Computed values

Mg2Rh (space group I4/mmm, #139) by RPBE → lattice parameter a 3.233 Å, lattice constant c 10.288 Å
orthorhombic Pca2_1 HfO2 with Y and Gd on 6.25% and 6.25% of the cation sites and compensating V_O on 3.12% of the O sites, stress-free, Hf28Y2Gd2O62 SQS supercell, one configuration by DFT (PBEsol) (remark: not checked against measurements) → lattice parameter a 5.247 Å, b 5.058 Å, c 5.109 Å
wurtzite GaN with Ge on 6.25% of the cation sites and compensating vacancies on 2.08% of the cation sites, stress-free, one quasi-random Ga44Ge3N48 cell by r2SCAN meta-GGA (remark: not checked against measurements) → lattice parameter a 3.182 Å, c 5.181 Å
Nb-doped polar orthorhombic (Pca2_1) Hf0.5Zr0.5O2 with Nb on 12.5% of the cation sites and compensating vacancies on 3.12% of the cation sites, stress-free, Zr14Hf13Nb4O64 SQS supercell, one configuration by r2SCAN+rVV10 (remark: not checked against measurements) → lattice parameter a 5.247 Å, b 5.012 Å, c 5.054 Å
wurtzite-structure AlN containing 8.33 at.% calcium and 8.33 at.% hafnium relative to total cations, (0001)-oriented film at -1% biaxial strain, single Al40Ca4Hf4N48 special quasirandom structure by r2SCAN+rVV10 (remark: not checked against measurements) → lattice parameter a 3.171 Å, c 5.084 Å
wurtzite Al0.75Sc0.25N with Zr on 12.5% of the cation sites and compensating vacancies on 4.17% of the cation sites, stress-free, one quasi-random Al28Sc12Zr6N48 cell by HSE06 hybrid DFT (remark: not checked against measurements) → lattice parameter a 3.336 Å, c 4.847 Å
CaCu2Ge2 (space group I4/mmm) by RPBE → lattice parameter a 4.2177 Å, lattice constant c 10.3539 Å; vs lab value: a = 4.14, c = 10.23 Å
wurtzite-structure ZnO with 33.3% of its cation sites occupied by Mg, (0001)-oriented film at -3% biaxial strain, single Zn32Mg16O48 special quasirandom structure by r2SCAN+rVV10 (remark: not checked against measurements) → lattice parameter a 3.142 Å, c 5.315 Å
C-substituted anatase TiO2 (1 C on Ti sites per 8 formula units), stress-free, space group P1, the ideal anatase cell's axes a ≤ b by r2SCAN+rVV10 (remark: not checked against measurements) → lattice parameter a 3.761 Å, lattice constant b 3.819 Å, lattice constant c 9.485 Å, V_cell/Z 34.05 Å^3, largest departure of a unit-cell angle from 90° 1.4 deg
wurtzite-structure GaN with 16.7% of its cation sites occupied by Sc, (0001)-oriented film at +1% biaxial strain, single Ga40Sc8N48 special quasirandom structure by DFT (PBEsol) (remark: not checked against measurements) → lattice parameter a 3.270 Å, c 5.163 Å
TiO2 (anatase, 16 f.u.) with 1 of the Ti sites occupied by Be and 1 of the O sites vacant, lowest-energy configuration found, zero stress, space group P1, axes of the ideal anatase cell with a ≤ b by DFT-LDA (remark: not checked against measurements) → lattice parameter a 3.734 Å, lattice constant b 3.742 Å, lattice constant c 9.506 Å, V_cell/Z 33.20 Å^3, largest departure of a unit-cell angle from 90° 0.5 deg
wurtzite-structure Al0.67Sc0.33N with 16.7% of its cation sites occupied by B, (0001)-oriented film at -1% biaxial strain, single Al24Sc16B8N48 special quasirandom structure by r2SCAN+rVV10 (remark: not checked against measurements) → lattice parameter a 3.186 Å, c 4.901 Å
polar orthorhombic (Pca21) ZrO2 with N on 3.12% of the anion sites and F on 3.12% of the anion sites, Zr32O60N2F2 periodic cell, no epitaxial constraint, relaxed lattice by HSE06 hybrid DFT (remark: not checked against measurements) → lattice parameter a 5.270 Å, b 5.065 Å, c 5.098 Å
polar orthorhombic (Pca21) HfO2 with Ce on 18.8% of the cation sites, stress-free, one quasi-random Hf26Ce6O64 cell by DFT-LDA → lattice parameter a 5.229 Å, b 5.068 Å, c 5.087 Å
polar orthorhombic (Pca21) Hf0.5Zr0.5O2 with Ga on 6.25% of the cation sites and compensating vacancies on 1.56% of the O sites, (111) film at -1% biaxial strain, one quasi-random Hf15Zr15Ga2O63 cell by DFT-LDA (remark: not checked against measurements) → lattice parameter a 5.161 Å, b 4.976 Å, c 4.992 Å
wurtzite-structure Al0.67Sc0.33N containing 8.33 at.% zinc and 8.33 at.% hafnium relative to total cations, stress-free, Al24Sc16Hf4Zn4N48 SQS supercell, one configuration by r2SCAN meta-GGA (remark: not checked against measurements) → lattice parameter a 3.335 Å, c 4.995 Å
LiRhAl2 (space group Fm-3m) by RPBE → lattice parameter a 6.0778 Å; vs lab value: a = 5.977 Å (diffraction)
wurtzite-structure AlN containing 16.7 at.% magnesium and 8.33 at.% tantalum relative to total cations, (0001)-oriented film at -1% biaxial strain, single Al36Mg8Ta4N48 special quasirandom structure by r2SCAN+rVV10 (remark: not checked against measurements) → lattice parameter a 3.148 Å, c 5.062 Å
perovskite-structured BiAlO3, relaxed to zero stress, R3c symmetry, referred to the pseudocubic cell with a ≤ b ≤ c by DFT-LDA (remark: this method missed its lab check) → lattice parameter a 3.770 Å, lattice constant b 3.770 Å, lattice constant c 3.770 Å, V_cell/Z 53.59 Å^3
Ce-substituted Pca2₁ ZrO2, 6.25% of cation sites, (001)-oriented film at +2% biaxial strain, single Zr30Ce2O64 special quasirandom structure by r2SCAN meta-GGA (remark: not checked against measurements) → lattice parameter a 5.411 Å, b 5.200 Å, c 5.069 Å
perovskite-type SrTiO3/BaTiO3 superlattice with (110) interfaces, 3 and 1 cation planes in turn, stress-free, space group Pm, pseudocubic axes a ≤ b by DFT-LDA (remark: not checked against measurements) → lattice parameter a 3.879 Å, lattice constant b 3.879 Å, lattice constant c 3.875 Å, V_cell/Z 58.32 Å^3, mean angle subtended at a shared anion by adjacent octahedral cations 175.6 deg, largest departure of a unit-cell angle from 90° 0.1 deg
orthorhombic Pca2_1 Hf0.5Zr0.5O2 with Gd and Ge on 12.5% and 6.25% of the cation sites and compensating V_O on 3.12% of the O sites, stress-free, Hf13Zr13Gd4Ge2O62 SQS supercell, one configuration by DFT-LDA (remark: not checked against measurements) → lattice parameter a 5.185 Å, b 5.058 Å, c 5.070 Å
wurtzite-structure AlN containing 12.5 at.% boron and 12.5 at.% gadolinium relative to total cations, stress-free, Al36B6Gd6N48 SQS supercell, one configuration by DFT (PBEsol) (remark: not checked against measurements) → lattice parameter a 3.172 Å, c 5.013 Å
O-deficient orthorhombic Pca2_1 HfO2 with uncompensated vacancies on 4.69% of the O sites, Hf32O61 periodic cell, no epitaxial constraint, relaxed lattice by DFT (PBEsol) (remark: not checked against measurements) → lattice parameter a 5.228 Å, b 5.012 Å, c 5.011 Å
Sr-doped polar orthorhombic Hf0.5Zr0.5O2 (Pca2₁) with Sr on 6.25% of cation sites and charge-compensating vacancies on 3.12% of O sites, stress-free, Hf15Zr15Sr2O62 SQS supercell, one configuration by DFT-LDA (remark: not checked against measurements) → lattice parameter a 5.219 Å, b 5.002 Å, c 5.063 Å
wurtzite-structure Al0.75Sc0.25N with 16.7% of its cation sites occupied by Ga, stress-free, Al28Sc12Ga8N48 SQS supercell, one configuration by HSE06 hybrid DFT (remark: not checked against measurements) → lattice parameter a 3.230 Å, c 5.052 Å
CrB-type ScSi, cell edges c, a, b in order of increasing length by r2SCAN meta-GGA → lattice parameter a 3.992 Å, lattice constant b 9.891 Å, lattice constant c 3.663 Å; vs lab value: a = 3.988, b = 9.882, c = 3.659 Å (powder, experimental cell quoted from ICSD 42946, on the paper's own axes)
rutile TiO2 with 2 Sc for Ti and 2 interstitial Li in 8 formula units, lowest arrangement found, stress-free, space group C2, the ideal rutile cell's axes a ≤ b by r2SCAN+rVV10 (remark: not checked against measurements) → lattice parameter a 4.707 Å, lattice constant b 4.802 Å, lattice constant c 2.992 Å, V_cell/Z 33.78 Å^3, largest departure of a unit-cell angle from 90° 2.9 deg
half-Heusler MgCuSb (space group F-43m, #216) by r2SCAN meta-GGA → lattice parameter a 6.186 Å; vs lab value: a = 6.15 Å
wurtzite-structure Al0.67Sc0.33N with 8.33% of its cation sites occupied by Lu, stress-free, Al28Sc16Lu4N48 SQS supercell, one configuration by HSE06 hybrid DFT (remark: not checked against measurements) → lattice parameter a 3.321 Å, c 5.011 Å
MgAlSi (space group Pnma, #62), lattice parameters b < a < c by r2SCAN meta-GGA → lattice parameter a 6.564 Å, lattice constant b 3.999 Å, lattice constant c 8.012 Å
Ruddlesden-Popper phase Sr2ZrO4, P42/ncm phase under +2% (001) epitaxial strain, Ruddlesden-Popper aristotype axes chosen so that a ≤ b by DFT (PBEsol) (remark: not checked against measurements) → lattice parameter a 4.222 Å, lattice constant b 4.222 Å, lattice constant c 12.218 Å, V_cell/Z 108.91 Å^3, mean angle subtended at a shared anion by adjacent octahedral cations 169.7 deg